AsSeCl (C2/m), at 2 GPa / rVV10 / lowest zone-center optical phonon frequency (negative if imaginary): 66.45 cm-1
ZrGeO4 (zirconium germanate) (I4_1/amd) / DD-r2SCANH / computed bandgap energy: 7.41 eV
Hf2Ge (I4/mcm), +4.5% shear deformation between [001] and [110] / TASK / N(E) within ~0.2 eV of EF: 0.276 states/eV per atom
NbAu2Zn3 (P4/mmm) / AM05 / formation energy per atom: -0.17 eV atom⁻¹
ordered W0.75Mo0.25STe (P3m1), (0001) biaxial strain, ε = -3% / LDA / elastic strain energy: 29.52 meV atom⁻¹ / mean in-plane stress (negative in compression): -7.930 GPa
Ca4Sc6O13 (I-43m) / r²SCAN / unit cell dimension a: 9.377 angstrom / crystallographic density Dx: 2.570 g/cm3 / mean nearest-neighbour distance: 2.042 angstrom / mean Sc–neighbor distance (4 nearest neighbors): 1.975 angstrom
Ti3RuCN3 (P4mm) / r²SCAN / average volume per atom: 9.7 Å³ per atom
LaN (I-43m) / r²SCAN / average volume per atom: 28.5 Å³ per atom [measured: LaN (Fm-3m): volume 18.62 Å³/atom (diffraction)]